Computed values

According to r2SCAN+D4, rock-salt ZrN in Fm-3m has a V/N of 12.0 Å³/atom. Experiment gives it a volume of 11.99 Å³/atom (diffraction). At the revPBE+D3 level, CuCd(SeO3)2 in P21/c shows a formation energy of -0.74 eV atom⁻¹. According to r2SCAN, YAB (YAl3(BO3)4) in R32 has a modulus of elasticity in shear (isotropic) of 91.6 GPa, an isotropic Young's modulus of 239 GPa, a polycrystalline Poisson's ratio ν of 0.306, a C11 of 418 GPa, a C12 of 212 GPa and a C13 of 98.5 GPa. As measured, it has a C11 of 404.7 GPa (295 K, ultrasonic pulse-echo), a C12 of 211.4 GPa (295 K, ultrasonic pulse-echo) and a C13 of 97.5 GPa (295 K, ultrasonic pulse-echo). According to SCAN, Ce2O3 in P-3m1 has a μ_spin(Ce) of 0.88 μ_B. At the r2SCANh level, Na2In2SiS6 in Cc (with r2SCAN cell and atomic positions) shows a calculated band gap of 3.48 eV. In the lab, Na2In2SiS6 (Cc) shows a band gap of 3.27 eV (monoclinic). At the r2SCAN-L level, Th3P4-type Nd3Te4 (remark: 4f moments left out) shows a net magnetization of 0.00 Bohr magnetons per atom. At the HSE06 level, Nb2CAs MAX phase in P63/mmc shows a Debye temperature of 580 K. In experiments on it, the Debye temperature is 520 K (211 MAX phase, calorimetric). According to AM05, TlTaS3 in Pnma has a calculated Eg (direct) of 0.43 eV. In the lab, it shows a band gap of 0.78 eV (chain structure of edge-sharing double octahedra, powder, optical measurement). At the r2SCAN+D3 level, CsGdHgSe3 in Cmcm shows a V/N of 31.4 Å³/atom. In experiments on it, the volume is 31.44 Å³/atom (153 K, diffraction). At the HSE06+D3 level, thorium oxytelluride in P4/nmm shows a calculated band gap of 0.54 eV. Measurements on ThOTe (P4/nmm) find an optical gap of 1.45 eV (at an unstated temperature, by optical absorption, on a single crystal). At the r2SCANh level, CsBiGeS4 in P21/c shows a calculated Eg (direct) of 3.00 eV. At the r2SCAN+rVV10 level, rock-salt yttrium antimonide in Fm-3m shows a modulus of elasticity in shear (isotropic) of 41.3 GPa, an isotropic Young's modulus of 102 GPa, a polycrystalline Poisson's ratio ν of 0.241, a C11 of 160 GPa, a C12 of 18.7 GPa and a C13 of 18.7 GPa. At the BEEF-vdW level, monoclinic barium orthotitanate shows a formation energy of -3.11 eV atom⁻¹. As measured, it has a formation enthalpy of -538 kcal/mol (298 K). At the PBE level, cubic scandium trifluoride shows a B0 of 90 GPa. Experimentally, it has a bulk modulus of 61 GPa (290 K, neutron powder diffraction). According to revPBE, CeRu4Sb12 in Im-3 has a V/N of 24.6 Å³/atom. At the HSE06 level, B20 RuGe in P213 shows a V/N of 14.0 Å³/atom. At the revPBE level, SrGeO3 in Pm-3m shows a C33 of 256 GPa, a C44 of 132 GPa and a C66 of 132 GPa. At the HSE06 level, RbY(TeO3)2 in Pnma (with r2SCAN cell and atomic positions) shows a calculated Eg (direct) of 4.29 eV. At the r2SCANh level, NaCeP2Se6 in P21/c shows a net magnetization of 0.10 Bohr magnetons per atom. According to HSEsol, ceria (cerium dioxide) has a Γ-point TO mode frequency of 282 cm⁻¹. Experimentally, CeO2 (Fm-3m) has a zone-centre TO phonon of 274 cm⁻¹ (F1u mode). At the PBE+U level, 1T-ferrous iodide shows a formation energy of -0.40 eV atom⁻¹. In the lab, it shows a formation enthalpy of -113 kJ/mol, or -0.3904 eV/atom (298 K). According to BLYP, cerium dialuminide in Fd-3m has a μ_spin(Ce) of 0.84 μ_B. When it is measured, the ordered moment is 0.89 μB (for Ce, maximum value in modulated-moment structure). At the BEEF-vdW level, normal spinel ZFO shows a C33 of 203 GPa, a C44 of 78.0 GPa and a C66 of 78.0 GPa. In experiments on it, the C44 is 75.9 GPa (single crystal, 0 K, ultrasound velocity). According to PBE0, hexagonal perovskite Ba5Ta4O15 (with r2SCAN cell and atomic positions) has a calculated band gap of 5.30 eV. Experiment gives it an optical gap of 4.06 eV (undoped).